We ran DFT-LDA on a (0 1 0)-oriented TiTaGe2 surface [Amm2, orthorhombic] (thickness t = 8.9 Å) and found that its computed band gap is 0.00 eV.
When the (11-20) surface of KBiS2 [R-3m] (6.1 Å film) is calculated with r²SCAN+rVV10, the computed band gap is 0.97 eV. In experiments on bulk KBiS2 (R-3m), the band gap is 1.55 eV (powder, diffuse reflectance).
When MoSeTe [P-3m1] is calculated with HSE06@PBE, the computed band gap is 0.77 eV.
We ran r2SCAN meta-GGA on BiSbSTe2 [Cm, monoclinic] and found that its computed band gap is 0.74 eV.